formula & space group & system & theory & remark & result & expt. \\
\hline
CaHfSb2 & R3m & on the lattice of CaTiSb2 & HSE12 & - & theoretical VBM–CBM gap 0.00 eV & - \\
wurtzite ZnS & P6$_3$mc & +1.2% uniaxial deformation along [11$\bar{2}$0] & PET-MAD-S 1.6 (machine-learned potential) & - & elastic strain energy 0.773 meV atom⁻¹; stress along the uniaxial loading direction (positive for tension) 1.064 GPa & - \\
RbKTl$_2$Br$_3$Cl & Pm & - & GGA-PBEsol & doubtful & m$_h$* (harmonic average over directions) 1.148 m_e & - \\
TiSnTeSSe$_2$ & P1 & - & LDA & - & Γ-point frequency of the computational cell's topmost phonon branch 427.6 cm-1; formation energy referenced to the C2 phases of TiSnS$_2$Se$_2$ and TiSnTe$_2$Se$_2$ -1.161 meV atom⁻¹ & - \\
MnTe & Cmc2$_1$ & - & r²SCAN & - & atomic volume 31.5 Å^3/atom & MnTe (P63/mmc): volume 25.08 Å³/atom (diffraction) \\
YHfCu$_2$ & P4/mmm & lattice fixed to that of YHfZn$_2$ & r²SCAN & - & mean nearest-neighbor separation 2.872 Å; mean bond length between the Cu site and its 13 nearest neighbours 3.085 Å & - \\
Zn4SeS3Cl4 & P1 & - & r²SCAN & - & density 3.448 g/cm³; mean nearest-neighbor separation 2.267 Å; lattice parameter a 5.874 Å; length of lattice vector b 6.640 Å; c 7.569 Å; mean bond length between the Cl site and its 2 nearest neighbours 2.324 Å & - \\
Cr$_3$N & P$\bar{6}$m2 & - & PET-OMat-S (machine-learned potential) & - & lowest optical phonon frequency at Γ (imaginary shown as negative) -96.30 cm-1 & - \\
AlN & P4$_2$/mnm & - & r²SCAN & - & G$_{Hill}$ 108.2 GPa; isotropic Young's modulus in the Voigt–Reuss–Hill (VRH) scheme 275.0 GPa; energy difference ΔE with respect to the wurtzite phase 32.08 meV atom⁻¹; isotropic Poisson ratio (VRH) 0.271; empirically estimated Vickers hardness 16.33 GPa & AlN (P63mc): shear modulus 130.8 GPa, Young's modulus 350 GPa (typical value), Poisson's ratio 0.24 (ceramic), Vickers hardness 1225 kgf/mm² (298 K) \\
GaAlBSb3 & Imm2 & - & r²SCAN & - & lattice parameter a 4.105 Å; length of lattice vector b 4.122 Å; c 17.92 Å; density 5.179 g/cm³; mean nearest-neighbor separation 2.506 Å; mean bond length at the Sb site for 4-fold coordination 2.546 Å & - \\
ZrAgCu$_4$ & F$\bar{4}$3m & - & HISS & - & average DOS within approximately ±0.2 eV of the Fermi level 0.390 states/eV per atom & - \\
Ga$_2$Al$_2$Te$_5$Se & Cm & - & DD-r²SCANH & - & theoretical VBM–CBM gap 1.58 eV & - \\
MgLaNi$_2$Zn$_2$ & P$\bar{3}$m1 & - & r²SCAN & - & density 6.454 g/cm³; mean nearest-neighbor separation 2.631 Å; lattice parameter a 4.245 Å; c 6.783 Å; mean bond length between the Ni site and its 10 nearest neighbours 2.788 Å & - \\
V$_2$AlC MAX phase & - & (11$\bar{2}$0) in-plane biaxial strain of -1.5% & MACE-MPA-0 (machine-learned potential) & - & elastic strain energy 5.854 meV atom⁻¹; average of the two in-plane principal stresses (tension taken as positive) -5.245 GPa & - \\
NbO & Pm-3m & -1% uniaxial strain along [111] & LDA & - & average DOS within approximately ±0.2 eV of the Fermi level 0.390 states/eV per atom; elastic strain energy 1.083 meV atom⁻¹; stress along the uniaxial loading direction (positive for tension) -3.032 GPa & - \\
Cs$_2$AuBr & Cmcm & - & r²SCAN & - & heat of formation -1.23 eV/atom & - \\
Sr$_3$MgIn$_2$ & P4/mmm & - & SG4 & - & average DOS within approximately ±0.2 eV of the Fermi level 0.663 states/eV per atom & - \\
La$_2$YFe$_3$Si$_6$ & C2/m & +1.12% shear deformation between [100] and [010] & r²SCAN & - & average DOS within approximately ±0.4 eV of the Fermi level 0.703 states/eV per atom; elastic strain energy 0.429 meV atom⁻¹; σ$_{shear}$ 0.714 GPa & - \\
FePdPt$_2$ & P4/mmm & -0.75% uniaxial deformation along [110] & r²SCAN & - & average DOS within approximately ±0.2 eV of the Fermi level 0.650 states/eV per atom; maximum spin magnetic moment on a single atom 3.567 Bohr magnetons; elastic strain energy 0.645 meV atom⁻¹; stress along the uniaxial loading direction (positive for tension) -1.909 GPa & - \\
Li₃CeBi₂ & P-3m1 & (10-10) biaxial strain, ε = +0.75% & HSE & - & theoretical VBM–CBM gap 0.30 eV & - \\
InAlN$_2$ & I$\bar{4}$2d & [001] axis strained by -1.5%, remaining dimensions unchanged & SevenNet-0 (machine-learned potential) & - & elastic strain energy 1.930 meV atom⁻¹; stress along the uniaxial loading direction (positive for tension) -3.169 GPa & - \\
Mg$_3$BN$_3$ & P4/mmm & -2.4% uniaxial deformation along [001] & r²SCAN & without LO-TO splitting & ω$_{max}$(Γ) 1801 cm-1 & - \\
Cd₅SSeTe₃ & R3m, rhombohedral & uniaxial strain ε = -0.8% along [0001] & HSE & - & lowest optical phonon frequency at Γ (imaginary shown as negative) 22.39 cm-1 & - \\
Pt$_3$Ag & I4/mmm & - & HSE & - & theoretical VBM–CBM gap 0.00 eV & - \\
Mg$_6$In$_2$N & Fm$\bar{3}$m & - & PET-OMAD-S (machine-learned potential) & - & atomic volume 19.1 Å^3/atom & - \\
CdMg$_2$Te$_3$ & Cc & - & GGA-PBEsol & - & heat of formation -0.68 eV/atom & - \\
Rb$_2$CdF$_4$ & I4/mmm & (001) in-plane biaxial strain of -0.8% & vdW-DF3-opt1 & - & theoretical direct gap E$_g$,dir 4.777 eV & - \\
L12 NiAu$_3$ & Pm$\bar{3}$m & - & GGA-PBEsol & - & lowest optical phonon frequency at Γ (imaginary shown as negative) 91.27 cm-1 & - \\
Sc4As3Se & Cmmm & on the lattice of Sc4As3S & MS0 & - & theoretical VBM–CBM gap 0.00 eV & - \\
Cs$_2$ZnF$_4$ & I4/mmm & - & TASK & doubtful & m$_h$* (harmonic average over directions) 4.815 m_e & - \\
MgZn$_2$CdTe$_4$ & Pm & - & MS-PBEl & - & electron effective mass m* 0.11 m_e & - \\
HfSn$_2$GeO$_8$ & Cmm2 & - & r²SCAN & - & atomic volume 11.5 Å^3/atom & - \\